First-principles data

compound & symmetry & system & functional & remark & calculated E_gap [eV] & observed \\
\hline
LiHfNO & Pmmn & - & HSE06 & - & 3.1 & - \\
InAlO3 & R3m & -3.6% (11-20) biaxial strain & r2SCAN0 & - & 5.2 & - \\
Y2Ru4Ge2AsP & Amm2 & - & WC & - & 0.0 & - \\
Ti3Pt2CoAl3 & P-62m & - & HSE06 & - & 0.0 & - \\
MgAg2SiS4 & P-42m & - & LDA & - & 1.2 & - \\
PdPtS4 & P2/m & - & HSE06+D3(BJ) & doubtful & 0.3 & - \\
YAgSe2 & Pmm2 & - & HSE06 & - & 0.5 & - \\
In4GaPAs4 & R3m & +1.5% (0001) biaxial strain & HSE06 & - & 0.4 & - \\
Ca2Zn2O2SeTe & P3m1 & - & PBEsol+D3 & - & 0.6 & - \\
wurtzite InN & P6_3mc & -4.5% (10-10) biaxial strain & HSE06 & - & 0.7 & unstrained InN (P63mc): band gap = 0.68 eV (300 K, direct) \\
CdSe & R3m & -3% strain along the [1-100] axis, no transverse cell relaxation & DSH & - & 1.7 & unstrained CdSe (P63mc): band gap = 1.7 eV (bulk) \\
Hf2Nb2In & I4/mmm & - & HSE06 & - & 0.0 & - \\
SrK2O2 & C2/m & - & optB88-vdW & - & 0.4 & - \\
NaLiBe2Sb2 & P-3m1 & +3.6% strain applied along the [11-20] axis & DD-RSH-CAM & - & 1.1 & - \\
NaScTe2 & P-3m1 & - & HSE12s & - & 1.5 & NaScTe2 (R-3m): band gap = 1.2 eV (powder, optical absorption) \\
Cu2HgGeTe2SSe & Cm & +2.4% strain applied along the [001] axis & HSE06 & doubtful & 0.5 & - \\